Calculated properties

MACE-MPA-0+D3(BJ) (machine-learned potential) run on CuAu-ordered AgInSe2 finished: elastic stiffness coefficient c44 = 13.37 GPa, ν (Hill average) = 0.415, polycrystalline longitudinal elastic wave velocity v_l = 3.206 km s⁻¹, isotropic aggregate V_S = 1.220 km s⁻¹, Debye temperature from elastic constants = 136.0 K; vs expt.: AgInSe2 (chalcopyrite, I-42d): Debye temperature = 138 K (single crystal); AgInSe2 (tetragonal chalcopyrite, I-42d): longitudinal speed of sound = 3.296 km/s (ceramic, ultrasonic resonance interference), transverse speed of sound = 1.515 km/s (ceramic, ultrasonic resonance interference)
MACE-MPA-0 (machine-learned potential) run on MgZnTe2 (R3m) finished: elastic stiffness coefficient c44 = 13.26 GPa